DFT results

TiPt2Al5 (I4/mmm, #139)
functional: DFT-r2SCAN
formation energy: -0.74 eV per atom

ZnPbHg6S8 (Pm)
functional: DFT-r2SCAN
remark: doubtful: it includes the strain energy of another functional's geometry
formation energy: -0.35 eV per atom

PuO (R-3m, #166)
functional: DFT-PBEsol
formation energy: -2.76 eV per atom

Pt2Ge (P6_3/mmc, #194)
functional: MS2
remark: doubtful: it includes the strain energy of another functional's geometry
formation energy: -0.25 eV per atom

InGa3Sb3As (R3m, #160)
functional: DFT-PBEsol
formation energy: -0.14 eV per atom

MgSn2I6 (C2/m, #12)
functional: rev-vdW-DF2
formation energy: -1.00 eV per atom

CdSiF6 (R-3)
functional: BEEF-vdW
formation energy: -2.88 eV per atom

Zr3GeP (Cmcm, #63)
functional: DFT-r2SCAN
formation energy: -1.07 eV per atom

BaPt2Ge (P6_3/mmc, #194)
functional: DFT-PBEsol
formation energy: -0.68 eV per atom

PbCdSn2Se4 (Imma, #74)
functional: DFT-r2SCAN
formation energy: -0.51 eV per atom

K3ScH2F4 (C2/m, #12)
functional: r2SCAN+rVV10
formation energy: -2.53 eV per atom

FePdNi6 (P4/mmm, #123)
functional: DFT-HSE06
remark: doubtful
formation energy: -0.14 eV per atom

Y4H11F (Cm, #8)
functional: DFT-HSE06
remark: doubtful: it includes the strain energy of another functional's geometry
formation energy: -0.98 eV per atom

W2TiMoS8 (P3m1, #156)
functional: rev-vdW-DF2
formation energy: -1.06 eV per atom

CdIn2HfO6 (P-6m2, #187)
functional: DFT (LDA)
formation energy: -2.07 eV per atom

Au4InSn2Sb (Pmm2)
functional: DFT-PBEsol
formation energy: -0.15 eV per atom

PPbF7 (P-1, #2)
functional: r2SCAN+rVV10
formation energy: -2.82 eV per atom

Ti5WC2 (Pm, #6)
functional: rMS-RPBEl
remark: doubtful: it includes the strain energy of another functional's geometry
formation energy: -0.40 eV per atom

FeNiAl2 (P4/mmm, #123)
functional: SevenNet-0 (machine-learned potential)
formation energy: -0.56 eV per atom
observed: AlFe0.5Ni0.5 (alloy, Pm-3m): formation enthalpy -89 kJ/mol (high-temperature direct synthesis calorimetry)

NbW8 (I4/mmm)
functional: OFR2
formation energy: -0.03 eV per atom

TaSn4S10 (P-3m1, #164)
functional: rev-vdW-DF2
formation energy: -0.62 eV per atom

SrLiAs (P6_3/mmc, #194)
functional: WC
formation energy: -1.14 eV per atom

MgZr2ScRu2 (I4mm)
functional: PET-OMAD-S (machine-learned potential)
formation energy: -0.40 eV per atom

PbGe3 (P3m1, #156)
functional: DFT-PBEsol
formation energy: 0.15 eV per atom

Ru5Rh3 (Im-3m, #229)
functional: MS-B86bl
remark: doubtful: it includes the strain energy of another functional's geometry
formation energy: 0.57 eV per atom

Pt3AuSb8 (R-3, #148)
functional: PET-MAD-S 1.6 (machine-learned potential)
formation energy: -0.40 eV per atom

Sc6InGaN8 (C2)
functional: PET-OMAD-S (machine-learned potential)
formation energy: -1.54 eV per atom

Nb2CoAl3 (Cmmm)
functional: PET-OMat-S (machine-learned potential)
formation energy: -0.29 eV per atom

Ta2SnS2Se4 (P3m1, #156)
functional: HSE06+D3(BJ)
remark: doubtful: it includes the strain energy of another functional's geometry
formation energy: -0.67 eV per atom

C6H18B3Cl6N3Ge3 (R3c, #161)
functional: rVV10
formation energy: -0.53 eV per atom

Li8AgAuBr6 (Immm, #71)
functional: DFT-r2SCAN
formation energy: -1.35 eV per atom

HfCuGe (P6_3/mmc, #194)
functional: DFT-r2SCAN
formation energy: -0.48 eV per atom